Within r2SCAN+rVV10, monoclinic Nb4NiRu in No. 10 (remark: doubtful: the cell and its end members may not have kept one structure) is found to have an energy of mixing from Nb2Ru and Nb2Ni in the I4/mmm structure of 110.6 meV/atom.
Within PBEsol, monoclinic SrCO3 in No. 11 is found to have a static permittivity of 8.1. In experiments on SrCO3 (Pnma), the static permittivity is 8.85 (powder, 298 K, dielectric measurement at 200 kHz).
Within r2SCAN, InB4NAs4 in R3m (-2.4% biaxial strain in the (10-10) plane) is found to have a lowest optical phonon at the zone centre (negative if imaginary) of 63.69 cm⁻¹.
Within rVV10, rhombohedral Ge2GaSbSe5 in No. 160 is found to have a density of 5.308 g/cm³, a mean distance to the nearest neighbour of 2.715 Å, a lattice constant a of 3.967 Å, a lattice constant c of 50.37 Å and a mean distance from the Ga site to its 6 nearest neighbours of 2.767 Å.
Within HSE06, trigonal YInGa in No. 156 (remark: doubtful: it relaxed to a cell whose proportions differ from the given one's by over 8%; without LO-TO splitting) is found to have a top optical phonon of 206 cm⁻¹.
tetragonal In4GeSb2S in No. 121 was studied in PBEsol+D3(BJ), where its volume equals 30.6 Å³ per atom.
Within PET-MAD-S 1.6 (machine-learned potential), orthorhombic Cu2Al in No. 36 is found to have a lowest optical phonon at the zone centre (negative if imaginary) of 77.06 cm⁻¹.
tetragonal Ca3PbS4 in No. 123 (at 8 GPa) was studied in r2SCAN, where its lattice constant a equals 3.945 Å, its lattice constant c equals 11.15 Å, its density equals 4.359 g/cm³, its mean distance to the nearest neighbour equals 2.754 Å, its shortest distance from Pb to its first shell of neighbours equals 2.789 Å and its longest distance from Pb to its first shell of neighbours equals 2.858 Å.
trigonal CaSnF6 in No. 149 was studied in PBEsol, where its energy of formation equals -3.06 eV per atom.
tetragonal LaMoGeN in No. 129 was studied in r2SCAN, where its volume equals 17.7 Å³ per atom.
GaAl2B2N5 in Imm2 was studied in PET-OMat-S (machine-learned potential) (remark: without LO-TO splitting), where its top optical phonon equals 962 cm⁻¹.
Li2SrI4 in C2/m was studied in PBEsol, where its static permittivity equals 6.3.
monoclinic As2SeSCl2 in No. 6 was studied in LDA, where its volume equals 22.2 Å³ per atom.
Within BEEF-vdW, orthorhombic PtPd3 in No. 25 is found to have a density of states within about 0.2 eV of the Fermi level of 2.373 states/eV per atom and a mean Fermi velocity of 1.999 10⁵ m/s.
Within PBEsol, cubic NdNi4Cd in No. 216 is found to have a volume of 14.1 Å³ per atom.
vacancy-ordered double perovskite Cs2SnBr6 in Fm-3m was studied in r2SCAN, where its volume equals 36.8 Å³ per atom.